Calculated properties

According to r2SCAN+rVV10, tetragonal Ba₃Zr₂Te₂S₅ (I4/mmm, No. 139) has a calculated band gap of 0.52 eV. At the r2SCAN level, cubic SrAu (Fm3̄m, No. 225) shows a net magnetic moment of 0.00 μB/atom. At the r2SCAN+rVV10 level, tetragonal Pb₂IF₃ (P4/nmm, No. 129) shows a formation energy of -2.13 eV/atom. According to r2SCAN, RhZr2N2 (I4/mmm) has a net magnetic moment of 0.00 μB/atom. According to AMSET (r2SCAN's bands fitted to HSE06's, with spin-orbit coupling), trigonal RbSnSiH (P3m1, No. 156) (temperature: 300, bands: hse06, carriers: electrons, doping: 19) has a Seebeck coefficient with 10¹⁹ electrons per cm³ at 300 K by AMSET of -104 μV/K, a peak power factor with electrons at 300 K by AMSET of 8.6 μW/(cm K²) and a peak figure of merit with electrons at 300 K for an assumed lattice of 0.22. At the r2SCAN+rVV10, from the optical spectrum level, cubic Nb₄Mo₃Pd (Im3̄m, No. 229) shows a plasma energy of the free electrons of 5.57 eV. At the HSE06 level, wurtzite InAs (P6₃mc, No. 186) shows a calculated band gap of 0.41 eV. In the lab, InAs (wurtzite, P63mc) shows a band gap of 0.48 eV (nanostructure, 10 K, polarized photocurrent spectroscopy). At the r2SCAN+rVV10 level, wurtzite-derived Zn₂SbN₃ shows a net magnetic moment of 0.00 μB/atom. At the HSE06 level, orthorhombic HgBrCl (Cmc2₁, No. 36) shows a calculated least direct gap of 3.54 eV. At the r2SCAN level, Ba2TiGeO6 (Fm-3m) shows a volume of 12.3 Å³/atom. At the r2SCAN+rVV10 level, cubic TlTe (Pm3̄m, No. 221) shows a formation energy of -0.10 eV/atom. Experimentally, TlTe (I4/mcm) has a formation enthalpy of -45 kJ/mol (at 298 K, by electromotive force measurements). At the PBE level, tetragonal Ti₃PtN (I4/mcm, No. 140) shows a net magnetic moment of 0.00 μB/atom. According to r2SCAN, tetragonal ZrAl₃ has a volume of 17.2 Å³/atom. Experiment gives it a volume of 17.26 Å³/atom (diffraction). According to PBEsol, for the best-conducting or the mean polarisation, orthorhombic V₂Pd (Fmmm, No. 69) (wavelength: 633, thickness: 10) has an energy of the lowest plasmon for the best-conducting or the mean polarisation of 10.08 eV. According to r2SCAN+rVV10, triclinic Y₆PdBr₁₀ (P1̄, No. 2) has a calculated Kane energy of the transition across the least direct gap of 0.34 eV. According to phonons alone in PBEsol, at 300 K, Ni3InSnS2 (R-3m) has a mean free path of electrons at 300 K of 6.3 nm.